perovskite SmCrO3 / r2SCAN meta-GGA (remark: 4f levels left out) / calculated electronic band gap: 2.51 eV
BiPtTiO6 in C2 / r2SCAN+rVV10 / calculated electronic band gap: 0.80 eV
RuNb2O7 in Pnna / r2SCAN+rVV10 / calculated electronic band gap: 0.24 eV
Na8CaIn6TiS16 in P2/m / HSE06 hybrid DFT / calculated electronic band gap: 1.76 eV
Y2CuHfO6 in Pc / r2SCAN meta-GGA / calculated electronic band gap: 0.92 eV
MnVBO4 in Pnma / HSE06 hybrid DFT / calculated electronic band gap: 2.52 eV
NH4Cu2F5·NH3 in Cc / HSE06 hybrid DFT / calculated electronic band gap: 4.43 eV
Sr3CoNbN4 in P-1 / r2SCAN meta-GGA / calculated electronic band gap: 0.51 eV
YZr3O3N3 in I213 / HSE06 hybrid DFT / calculated electronic band gap: 3.40 eV
SrRu2O6 in P-31m / HSE06 hybrid DFT / calculated electronic band gap: 2.35 eV; vs experimental value: band gap = 0.4 eV (single crystal, 10 K, Ru L3 RIXS)
LiZn2FeTe4 in I-42m / HSE06 hybrid DFT / calculated electronic band gap: 1.35 eV
ordered Sn0.5Ge0.5O2 in Cmcm / r2SCAN+rVV10 / calculated electronic band gap: 1.83 eV
As2Se3 in Pnma / HSE06 hybrid DFT / calculated electronic band gap: 1.28 eV; vs experimental value: As2Se3 (amorphous): optical gap = 1.76 eV (300 K, liquid quenched)
Th2COTe in P3m1 / HSE06 hybrid DFT / calculated electronic band gap: 1.61 eV
Cs4Ag2VPS8 in C2 / HSE06 hybrid DFT / calculated electronic band gap: 2.51 eV
TiF2 in P42/mnm / HSE06 hybrid DFT / calculated electronic band gap: 2.52 eV
W2Ge in I4/mmm / r2SCAN meta-GGA / calculated electronic band gap: 0.00 eV
ErRu3O9 in R-3m / r2SCAN meta-GGA (remark: 4f levels left out) / calculated electronic band gap: 1.05 eV
YCr2As3 in R-3c / r2SCAN+rVV10 / calculated electronic band gap: 0.00 eV
MoSbO4 in P-421m / HSE06 hybrid DFT / calculated electronic band gap: 1.69 eV
AlGe2N3 in Pca21 / r2SCAN meta-GGA / calculated electronic band gap: 2.11 eV
CaAuSF in Cmme / HSE06 hybrid DFT / calculated electronic band gap: 1.49 eV
ScPS4 in C2/c / r2SCAN+rVV10 / calculated electronic band gap: 2.27 eV
Ta4WFe in P4/mmm / r2SCAN meta-GGA / calculated electronic band gap: 0.00 eV